First-principles data

1. VNb2N3 (C2/m, no. 12): r2SCAN average volume per atom 10.1 Å³/atom
2. W2MoReSe8 (P3m1, no. 156): r2SCAN+rVV10 magnetization M 0.08 μ_B/atom
3. Fe6PtNi (P4/mmm, no. 123), +0.75% uniaxial strain parallel to [110]: SCAN average DOS within approximately ±0.2 eV of the Fermi level 0.601 states/eV per atom, spin polarization near the Fermi level -60.32 %, maximum spin magnetic moment on a single atom 2.962 μB
4. rubidium silver bismuth chloride (Fm-3m, no. 225): PBE0@PBE calculated VBM–CBM gap 3.55 eV
5. GaScN2 (R3m): PET-OMat-S (machine-learned potential) lowest q = 0 optical phonon frequency ν_opt (minus sign if imaginary) 126.0 cm⁻¹
6. TiSi (Cmmm), -2% uniaxial strain along [001]: LDA average volume per atom 13.7 Å³/atom
7. Be2C (Fm-3m), +3% uniaxial strain along [110]: PBE strain energy Es 8.479 meV atom⁻¹, uniaxial stress σ (positive in tension) 12.98 GPa
8. C15 CsBi2: LDA average volume per atom 36.5 Å³/atom
9. Mg2Zn4SSe5 (P3m1): PBE hole effective mass mh* harmonically averaged over directions 0.396 m₀, G_VRH 21.88 GPa, aggregate Young's modulus Y (VRH) 57.72 GPa, C11 84.23 GPa, C12 39.88 GPa
10. ordered Mg0.25Zn0.75O (I-42m, no. 121), (001) in-plane biaxial strain of +1.5%: PBE a 4.690 Å, unit-cell edge length c 9.031 Å, mass per unit volume 4.755 g/cm³, average nearest-neighbor distance 1.998 Å, min. Zn–1NN distance 2.012 Å, largest Zn–ligand distance in the first coordination shell 2.012 Å
11. In2Ga3Sb3N8 (Pm, no. 6): rSCAN (remark: doubtful: the gap is so narrow that the bands may be inverted) hole effective mass mh* harmonically averaged over directions 1.559 m₀
12. inverse perovskite Ba3PbO: r2SCAN ΔHf -1.58 eV per atom
13. Hf2SnS6, sheet: HSE06 calculated VBM–CBM gap 1.90 eV
14. Cd3SSe2 (P3m1, no. 156): optB88-vdW calculated min. direct gap 0.395 eV
15. FeCo2CSn (P4/mmm, no. 123), (001) in-plane biaxial strain of +0.75%: PET-OMat-S (machine-learned potential) strain energy Es 1.523 meV atom⁻¹, mean biaxial stress (tension positive) 2.836 GPa
16. zinc metasilicate (Ibam, no. 72), +1.5% uniaxial strain parallel to [100]: PBEsol average electron effective mass 0.46 m₀
17. fluorite MgF2 (Fm-3m): PBEsol average volume per atom 10.1 Å³/atom; vs measured: MgF2 (P42/mnm): volume 10.73 Å³/atom (diffraction)
18. Al6PAs5 (P3m1): PET-OMAD-S (machine-learned potential) G_VRH 37.13 GPa, aggregate Young's modulus Y (VRH) 94.62 GPa, C11 126.9 GPa, C12 45.42 GPa, C13 36.95 GPa, C33 135.8 GPa
19. Al4P2AsSb (Cm): PBEsol (remark: doubtful) hole effective mass mh* harmonically averaged over directions 0.273 m₀
20. Ti3VO8 (Immm, no. 71), -1% uniaxial strain parallel to [010]: PBE (remark: doubtful) average DOS within approximately ±0.4 eV of the Fermi level 0.278 states/eV per atom, spin polarization near the Fermi level 90.14 %
21. PtPdGeSi (P2_1/m, no. 11): PBE average volume per atom 16.0 Å³/atom
22. Hg2ZnTe3 (C2, no. 5), (100) in-plane biaxial strain of +2%: PET-OMat-S (machine-learned potential) average volume per atom 32.6 Å³/atom
23. Mg2SnSiO6 (R3, no. 146), +2.4% uniaxial strain parallel to [0001]: PBE static dielectric constant κ 11.6
24. ZrPdS4 (P2/m, no. 10), (100) in-plane biaxial strain of -1.2%: rVV10 average volume per atom 20.7 Å³/atom